Simulation summary

1. NpNa₅O₆ (C2/m, #12): DD-RSH-CAM computed lowest direct band-gap energy E_dir 5.627 eV
2. Pt₂S₃Te (Pm, #6): LDA near-Fermi-level density of states (DOS, window half-width ≈ 0.4 eV) 0.222 states/eV per atom
3. In₂Al₃AgSe₈ (P4̄, #81): r2SCAN CBM effective mass 0.21 mₑ
4. TiPd2Au4 (C2/m): PBEsol near-Fermi-level density of states (DOS, window half-width ≈ 0.2 eV) 0.510 states/eV per atom
5. Li2TiF6 (P42/mnm): r2SCAN atomic volume 10.4 Å3/atom [experimental value: volume = 10.64 Å³/atom (diffraction)]
6. Co3Cu3Sn2 (Pmmm): PBEsol near-Fermi-level density of states (DOS, window half-width ≈ 0.2 eV) 0.965 states/eV per atom, spin polarization near the Fermi level -43.87 %, maximum spin magnetic moment on a single atom 0.806 μ_B
7. Sn₂ZrS₂Te₂Se₂ (C2/m, #12): LDA computed band gap Eg 0.00 eV
8. ScIn₄CuO₈ (F4̄3m, #216): PBEsol formation energy per atom -1.77 eV/atom
9. Sn2Si5C (I-4): GFN1-xTB (tight binding) atomic volume 20.2 Å3/atom
10. C₆H₆N₂O₄S (Cc, #9), P = 1.5 GPa: r²SCAN+D3(BJ) atomic volume 9.3 Å3/atom [experimental value: C6H6N2O4S (Cc) at ambient pressure: volume = 10.65 Å³/atom (291 K, diffraction)]
11. chalcopyrite MgSiP₂ (I4̄2d, #122): PBEsol hole eff. mass (directional harmonic avg.) 0.340 mₑ
12. Al₃Cu₂Pd (P4/mmm, #123), (001) biaxial strain, ε∥ = +1.6%, ε⊥ = 0: r2SCAN computed band gap Eg 0.00 eV